BiClF8 (P-1): calculated and measured properties

### Volume
| source | value | notes |
|---|---|---|
| HSE06+D3 | 15.86 Å³/atom | calculated |
| r2SCAN+rVV10 | 14.43 Å³/atom | calculated |
| measured | 15.43 Å³/atom | diffraction |